DFT results

PBEsol gives rhombohedral In4NPSb2 (R3m, #160) an average volume per atom of 27 Å3/atom.

LDA gives monoclinic NaSbTe2 (C2/c, #15) an average volume per atom of 29 Å3/atom.

EAM (force field) gives hcp Pt (P63/mmc) an average volume per atom of 15 Å3/atom. Experimentally, Pt (Fm-3m) has a volume of 15.09 Å³/atom (diffraction).

PBEsol predicts that orthorhombic MgO3V (Cmcm, #63) has an average volume per atom of 14 Å3/atom. In experiments on MgO3V (Cmmm), the volume is 13.88 Å³/atom (diffraction).

rev-vdW-DF2 predicts that monoclinic AlB2N3 (C2/m, #12) (at 1 GPa) has an average volume per atom of 10 Å3/atom.

PBEsol gives tetragonal LiNa2S4Sb (I-4, #82) (I-4 order with 100% unlike pairs) an average volume per atom of 23 Å3/atom.

PET-OMat-S+D3(BJ) (machine-learned potential) gives uzonite (As4S5) an average volume per atom of 24 Å3/atom. Experiment gives As4S5 (P21/m) a volume of 25.17 Å³/atom (diffraction).

HSE06 predicts that tetragonal H4N2Yb (I41/amd, #141) has an average volume per atom of 10 Å3/atom. As measured, H4N2Yb (I41/amd) has a volume of 10.04 Å³/atom (293 K, diffraction).